{"compound": "scheelite-type barium tungsten oxide", "method": "revPBE, under hydrostatic pressure", "B0 [GPa]": 48, "lab value": "bulk modulus 57 GPa"}
{"compound": "SrIn2As2", "space_group": "P63/mmc, hexagonal", "method": "PET-MAD, Reuss's bound at 300 K, on a structure that the potential relaxed and DFT didn't", "B0 [GPa]": 46}
{"compound": "hcp zinc metal", "space_group": "P63/mmc, hexagonal", "method": "r²SCAN+rVV10, Reuss's bound, as under hydrostatic pressure", "B0 [GPa]": 76, "lab value": "bulk modulus 60 GPa"}
{"compound": "KTaO3", "space_group": "Pm-3m", "method": "PBE+D3", "B0 [GPa]": 195, "lab value": "bulk modulus 230 GPa"}
{"compound": "spinel ZnCr2S4", "space_group": "Fd-3m", "method": "vdW-DF2", "B0 [GPa]": 75, "lab value": "bulk modulus 96 GPa (300 K, synchrotron powder XRD in a diamond anvil cell with helium)"}
{"compound": "gadolinium ferroborate", "space_group": "R32, rhombohedral", "method": "r²SCAN+rVV10, Reuss's bound, as under hydrostatic pressure", "B0 [GPa]": 175}
{"compound": "tetragonal silver gallium disulfide", "method": "AM05", "B0 [GPa]": 68, "lab value": "bulk modulus 60 GPa (chalcopyrite)"}
{"compound": "lithium gadolinium tetrafluoride", "space_group": "I41/a, tetragonal", "method": "r²SCAN+D4", "B0 [GPa]": 85, "lab value": "bulk modulus 76 GPa (Birch-Murnaghan fit)"}
{"compound": "perovskite NaOsO3", "method": "DFT-LDA", "B0 [GPa]": 170, "lab value": "bulk modulus 152 GPa (orthorhombic perovskite, synchrotron XRD compression to 41 GPa)"}
{"compound": "Re2C", "space_group": "P63/mmc", "method": "HSEsol", "B0 [GPa]": 467, "lab value": "bulk modulus 405 GPa (powder XRD under compression)"}
{"compound": "zinc aluminate spinel", "space_group": "Fd-3m, cubic", "method": "SCAN", "B0 [GPa]": 216, "lab value": "bulk modulus 201.7 GPa"}
{"compound": "rock-salt rubidium iodide", "system": "r2SCAN+rVV10 optimized structure", "method": "AFQMC, under hydrostatic pressure", "remark": "in a supercell of 8 atoms, carried to the infinite crystal by the RPA", "B0 [GPa]": 13, "lab value": "bulk modulus 10.6 GPa (rocksalt, 293 K)"}
{"compound": "hexagonal hafnium diboride", "method": "HSE06+D3", "B0 [GPa]": 276, "lab value": "bulk modulus 210 GPa (298 K, derived from measured Young's and shear moduli; common value for TiB2, ZrB2 and HfB2)"}
{"compound": "NaCl-type potassium iodide", "method": "rVV10", "B0 [GPa]": 14, "lab value": "bulk modulus 11.7 GPa (rocksalt, 293 K)"}
{"compound": "filled skutterudite LaFe4Sb12", "method": "r²SCAN+D3", "B0 [GPa]": 86, "lab value": "bulk modulus 89 GPa (skutterudite, 298 K, 99% dense)"}
{"compound": "potassium metaniobate", "space_group": "Pm-3m, cubic", "method": "HSEsol", "B0 [GPa]": 213, "lab value": "KNbO3 (Amm2): bulk modulus 142 GPa (high-pressure X-ray diffraction)"}
{"compound": "β-HfB2O5", "method": "HSE06+D3", "B0 [GPa]": 248, "lab value": "bulk modulus 223 GPa (single crystal, synchrotron single-crystal X-ray diffraction in a diamond anvil cell)"}
{"compound": "franklinite (zinc iron oxide)", "method": "PBE0", "B0 [GPa]": 187, "lab value": "bulk modulus 166 GPa (normal spinel, powder)"}
{"compound": "spinel nickel(II) chromite", "space_group": "Fd-3m, cubic", "method": "r2SCAN meta-GGA", "B0 [GPa]": 189, "lab value": "NiCr2O4 (I41/amd): bulk modulus 183 GPa (powder, 300 K, synchrotron XRD in helium-loaded diamond-anvil cell)"}
{"compound": "orthorhombic europium manganite", "method": "RPBE", "B0 [GPa]": 147, "lab value": "bulk modulus 170 GPa (orthorhombic perovskite, 300 K, synchrotron powder XRD in diamond anvil cell)"}
{"compound": "NaNO2", "space_group": "Imm2", "method": "vdW-DF2, Reuss's bound, as under hydrostatic pressure", "B0 [GPa]": 28, "lab value": "bulk modulus 21.9 GPa (single crystal, diamond-anvil single-crystal XRD)"}
{"compound": "bixbyite diindium trioxide", "space_group": "Ia-3, cubic", "method": "SCAN", "B0 [GPa]": 172, "lab value": "bulk modulus 178.9 GPa (cubic)"}
{"compound": "NaTl-type LiIn", "method": "PBE0", "B0 [GPa]": 42, "lab value": "bulk modulus 39 GPa (NaTl type)"}
{"compound": "rutile magnesium difluoride", "method": "vdW-DF3-opt2", "B0 [GPa]": 98, "lab value": "bulk modulus 101.9 GPa (298 K, ultrasonic pulse superposition)"}
{"compound": "lithium hydride", "space_group": "Fm-3m, cubic", "method": "PET-MAD, Reuss's bound at 300 K, on a structure that the potential relaxed and DFT didn't", "B0 [GPa]": 36, "lab value": "bulk modulus 33.1 GPa (0 K, adiabatic, 7Li isotope)"}
{"compound": "hercynite (ferrous aluminate)", "method": "LAK", "B0 [GPa]": 205, "lab value": "bulk modulus 210.3 GPa (single crystal, MHz ultrasonics)"}
{"compound": "indium orthovanadate", "space_group": "Cmcm, orthorhombic", "method": "BEEF-vdW, Reuss's bound, as under hydrostatic pressure", "B0 [GPa]": 73, "lab value": "bulk modulus 69 GPa (powder, synchrotron X-ray diffraction in a diamond-anvil cell)"}
{"compound": "calcite CaCO3", "space_group": "R-3c", "method": "LAK, Reuss's bound, as under hydrostatic pressure", "B0 [GPa]": 84, "lab value": "bulk modulus 73.3 GPa (calcite, 298 K)"}
{"compound": "cubic dimagnesium germanide", "method": "SCAN", "B0 [GPa]": 57, "lab value": "bulk modulus 54.6 GPa (single crystal, from measured single-crystal elastic constants)"}
{"compound": "BaMnF4", "space_group": "Cmc21", "method": "LAK, Reuss's bound, as under hydrostatic pressure", "B0 [GPa]": 57}
{"compound": "L12 NbRh3", "method": "B3LYP", "B0 [GPa]": 253}
{"compound": "perovskite neodymium scandium oxide", "method": "rVV10", "B0 [GPa]": 162}